Simulation summary

When RhMnO4 (I41md, #109) is calculated with r2SCAN, the rigidity modulus is 112 GPa and the elastic modulus (E) is 293 GPa.
When SnCo (R-3m, #166) is calculated with r2SCAN, the rigidity modulus is 22 GPa and the elastic modulus (E) is 57 GPa.
When WMn2N3 (Cm, #8) is calculated with r2SCAN, the rigidity modulus is 50 GPa and the elastic modulus (E) is 134 GPa.
When L12 Au3Pd (Pm-3m, #221) is calculated with r2SCAN, the rigidity modulus is 23 GPa and the elastic modulus (E) is 66 GPa.
When VCoNiNaO6 (C2, #5) is calculated with r2SCAN+U, the rigidity modulus is 36 GPa and the elastic modulus (E) is 92 GPa.
We ran PBEsol on NiV2H6 (I4/mmm, #139) and found that its rigidity modulus is 56 GPa and its elastic modulus (E) is 153 GPa.
We ran r2SCAN on Al2V5C3 (R-3m, #166) and found that its rigidity modulus is 152 GPa and its elastic modulus (E) is 364 GPa.
We ran r2SCAN on B28C3 (P1, #1) and found that its rigidity modulus is 203 GPa and its elastic modulus (E) is 473 GPa.
We ran r2SCAN on Rb4NaGeO3N2H3 (P-1, #2) and found that its rigidity modulus is 14 GPa and its elastic modulus (E) is 35 GPa.
When NaAgNO3F (P212121, #19) is calculated with r2SCAN, the rigidity modulus is 9 GPa and the elastic modulus (E) is 25 GPa.
We ran r2SCAN on Mn4DySi2 (P42/mnm, #136) and found that its rigidity modulus is 66 GPa and its elastic modulus (E) is 155 GPa.
When Cr8InCd3AsS15 (Pm, #6) is calculated with r2SCAN, the rigidity modulus is 35 GPa and the elastic modulus (E) is 92 GPa.
When YHg2 (P6/mmm) is calculated with r2SCAN, the rigidity modulus is 35 GPa and the elastic modulus (E) is 90 GPa.
We ran r2SCAN on MnNbP (Pnma, #62) and found that its rigidity modulus is 119 GPa and its elastic modulus (E) is 294 GPa.
When OsTiScO6 (P42nm, #102) is calculated with r2SCAN+U, the rigidity modulus is 98 GPa and the elastic modulus (E) is 258 GPa.
When ScTi2CN2 (Immm) is calculated with r2SCAN, the rigidity modulus is 199 GPa and the elastic modulus (E) is 474 GPa.
We ran r2SCAN on Th2CoC2 (I4/mmm) and found that its rigidity modulus is 61 GPa and its elastic modulus (E) is 159 GPa.
We ran r2SCAN on Ga5Fe3O12 (Pm, #6) and found that its rigidity modulus is 72 GPa and its elastic modulus (E) is 191 GPa.
When ZnNiP2 (Cmcm, #63) is calculated with r2SCAN, the rigidity modulus is 33 GPa and the elastic modulus (E) is 88 GPa.
We ran r2SCAN+rVV10 on rock-salt ScP (Fm-3m, #225) and found that its rigidity modulus is 71 GPa and its elastic modulus (E) is 174 GPa.
We ran r2SCAN+rVV10 on V6Si4O13F2 (P-1, #2) and found that its rigidity modulus is 35 GPa and its elastic modulus (E) is 88 GPa.
We ran r2SCAN on Fe2Mn3SiC (Fd-3m, #227) and found that its rigidity modulus is 97 GPa and its elastic modulus (E) is 228 GPa.
When Mn2HgTe2 (I4/mmm, #139) is calculated with r2SCAN+rVV10, the rigidity modulus is 11 GPa and the elastic modulus (E) is 27 GPa.
When wurtzite HgSe (P63mc, #186) is calculated with r2SCAN+rVV10, the rigidity modulus is 12 GPa and the elastic modulus (E) is 34 GPa. When HgSe (F-43m) is measured, the shear modulus is 14.8 GPa (isotropic average of measured elastic constants).
When AlCo2Mn5 (P4/mmm, #123) is calculated with r2SCAN, the rigidity modulus is 84 GPa and the elastic modulus (E) is 204 GPa.
We ran r2SCAN+U on PdCuO2 (Pmna, #53) and found that its rigidity modulus is 41 GPa and its elastic modulus (E) is 115 GPa.
When MnTiTe2 (P-3m1) is calculated with r2SCAN, the rigidity modulus is 29 GPa and the elastic modulus (E) is 75 GPa.
We ran r2SCAN+U on V5InO12 (C2/c, #15) and found that its rigidity modulus is 53 GPa and its elastic modulus (E) is 134 GPa.
We ran r2SCAN on Ir2Os5B7 (P-6m2, #187) and found that its rigidity modulus is 180.9 GPa and its elastic modulus (E) is 465 GPa.
We ran r2SCAN on Mn2Pt (Cmcm) and found that its rigidity modulus is 70 GPa and its elastic modulus (E) is 180 GPa.
When LuFeC (P42/mmc) is calculated with PBEsol, the rigidity modulus is 69 GPa and the elastic modulus (E) is 179 GPa.
We ran r2SCAN on ScMn2Ir3Si3 (Pnma) and found that its rigidity modulus is 90 GPa and its elastic modulus (E) is 230 GPa.